First-principles data

With MS2, we obtain for cubic perovskite BaCrO3 (Pm-3m) (remark: not the ground state) an E_form of -2.5 eV/atom.

With DFT (PBEsol), we obtain for Al6Co5Pd (No. 12) a density ρ of 6.621 g/cm^3, an average distance from each atom to its closest neighbor of 2.449 Å, a length of lattice vector a of 8.129 Å, a b-axis lattice constant of 5.716 Å, a c lattice constant of 6.411 Å and a β angle of the conventional unit cell of 108.6 °.

Calculations on ZnS (zinc sulfide) (No. 194) with DFT (PBEsol) yield an atomic volume of 16 Å^3/atom. When ZnS (16-layer polytype, P63mc) is measured, the volume is 19.78 Å³/atom (diffraction).

With DFT (PBEsol), we obtain for CrN4TiZr2 (No. 10) a near-Fermi-level density of states (DOS, window half-width ≈ 0.4 eV) of 0.433 states/eV per atom and a maximum atom-resolved spin moment of 2.006 μ_B.

Calculations on FeNbSe4 (No. 10) with rev-vdW-DF2 yield a net magnetization of 0.1 μB/atom.

Calculations on MnWO4 (P2/c) (+3% biaxial strain in the (100) plane) with DFT (PBEsol) yield a net magnetization of 0.8 μB/atom.

Calculations on LaYO3 (P3m1) (-1.2% biaxial strain in the (0001) plane) with PET-OMat-S (machine-learned potential) yield an atomic volume of 15 Å^3/atom.

Calculations on HgSe (F-43m) (on the lattice of HgS) with Stillinger-Weber (force field) yield a bulk modulus B0 of 72 GPa. When unstrained HgSe (zincblende, F-43m) is measured, the bulk modulus is 50 GPa.